Calculated properties

Crystal & Symmetry & System & Functional & Remark & Result & measured \\
\hline
AlAsS2 & No. 13 & at 1.5 GPa & DFT-PBEsol & - & calculated band gap Eg 0.00 eV & - \\
CoSn4 & No. 68 & - & DFT-PBEsol & - & E_form -0.12 eV atom⁻¹ & - \\
ordered Hg0.6Zn0.4S0.2Te0.8 & No. 160 & - & DFT-r2SCAN & - & E_form -0.31 eV atom⁻¹ & - \\
alpha-TeO2 & - & +1% biaxial strain in the (001) plane & SCAN+rVV10 & - & electron band mass 0.92 m0 & - \\
CaTl2I4 & No. 12 & - & DFT-PBEsol & - & electron band mass 0.41 m0 & - \\
Mg2SnS4 & I-42m & +3.6% biaxial strain in the (100) plane & DFT (LDA) & - & V/N 24.3 Å3/atom & - \\
C5H9NO6S & P-1 & -1.5% uniaxial strain along [001] & r2SCAN+D4 & - & calculated Eg^dir 3.541 eV & - \\
ScPdCu3Ni & No. 160 & - & DFT-r2SCAN & - & electronic density of states near the Fermi level (within about 0.2 eV) 0.401 states/eV per atom & - \\
Zr2Si & No. 62 & - & DFT-PBEsol & - & electronic density of states near the Fermi level (within about 0.4 eV) 0.999 states/eV per atom; relative total energy (P4/nmm phase taken as zero) 6.02 meV atom⁻¹ & - \\
NbMoSi2C4 & No. 156 & - & DFT (LDA) & - & electronic density of states near the Fermi level (within about 0.2 eV) 0.487 states/eV per atom & - \\
Bi2O2S & No. 58 & - & RS-DDH & - & calculated band gap Eg 1.41 eV & - \\
Hf2MnCo3 & No. 194 & - & DFT-HSE06 & not the ground state & electronic density of states near the Fermi level (within about 0.4 eV) 0.439 states/eV per atom; spin polarization near EF -0.44 %; largest atomic spin magnetic moment 3.417 μ_B & - \\
SnPb4SeTe4 & No. 139 & - & DFT-PBEsol & doubtful: the gap is so narrow that the bands may be inverted & hole conductivity effective mass (directional harmonic mean) 0.084 m0 & - \\
CaB6 & No. 221 & on the lattice of BaB6 & DFT-r2SCAN & - & compression modulus 109 GPa & unstrained CaB6 (Pm-3m): bulk modulus 170 GPa (powder, synchrotron XRD in a diamond anvil cell at room temperature) \\
C6H14P4O4Te2 & No. 2 & +2.4% biaxial strain in the (001) plane & HSE06+D3(BJ) & - & calculated band gap Eg 1.19 eV & - \\
KAuSe2O8 & P-1 & - & DFT-HSE06 & doubtful & electron band mass 4.63 m0 & - \\
Sn2Cd3Te5 & No. 166 & - & DFT-PBEsol & - & V/N 28.6 Å3/atom & - \\
LiHfIrSi & No. 216 & - & MACE-MPA-0 (machine-learned potential) & - & polycrystalline longitudinal sound velocity 5.236 km/s; polycrystalline shear wave velocity 2.652 km/s; Debye temperature from elastic constants 362.2 K & - \\
MnNiF6 & No. 148 & - & DFT-PBEsol & without LO-TO splitting & highest-frequency Γ mode without LO–TO splitting 565 1/cm & - \\
CsLi3Ta4Se12 & Im-3 & - & DFT-r2SCAN & - & ρ_calc 6.611 g cm⁻³; mean distance to the closest neighbouring atom 2.621 angstrom; cell length a 9.715 angstrom; ⟨d⟩ from the Se site to its 3 NNs 2.578 angstrom & - \\
KAlSiO4 & No. 82 & -1% biaxial strain in the (001) plane & DFT-PBEsol & - & hole conductivity effective mass (directional harmonic mean) 2.579 m0; median photon energy of the optical transitions 12.39 eV; energy relative to the unstrained structure 1.089 meV atom⁻¹; half-trace of the in-plane stress tensor (compression negative) -0.969 GPa & - \\
La2YScGa4 & No. 123 & - & mTASK & - & calculated band gap Eg 0.00 eV & - \\
Gd2AgZn & No. 123 & +2% biaxial strain in the (001) plane & DFT-PBEsol & - & total magnetic moment per atom 3.65 μB per atom & - \\
Cu3VSSe3 & No. 160 & - & DFT-PBEsol & - & E_form -0.51 eV atom⁻¹ & - \\
ScHfAs & No. 129 & on the lattice of ScHfSb & HSEsol & - & electronic density of states near the Fermi level (within about 0.2 eV) 0.588 states/eV per atom & - \\
CsCrTe2 & No. 160 & - & DFT (LDA) & - & electron band mass 0.57 m0 & - \\
TaMo & No. 12 & - & vdW-DF & - & electronic density of states near the Fermi level (within about 0.2 eV) 0.654 states/eV per atom & - \\
Hf2NbSn & No. 63 & - & PET-OMat-S (machine-learned potential) & - & lowest ω_opt(Γ) (< 0 if imaginary) 76.97 1/cm & - \\
NbF5 & No. 85 & - & r2SCAN+D3(BJ) & - & calculated band gap Eg 5.46 eV & - \\
RuFeP4 & No. 10 & +2% biaxial strain in the (001) plane & r2SCAN+rVV10 & - & V/N 14.0 Å3/atom & - \\
MgGa2Se3Te & No. 5 & - & PET-OMat-S (machine-learned potential) & - & polycrystalline shear wave velocity 2.008 km/s; Debye temperature from elastic constants 218.3 K & - \\
413 MAX phase Ti4AlN3 & - & +3% biaxial strain in the (10-10) plane & HSE12s & - & calculated band gap Eg 0.00 eV & unstrained Ti4AlN3 (P63/mmc): band gap 0 eV (a metal, no gap) \\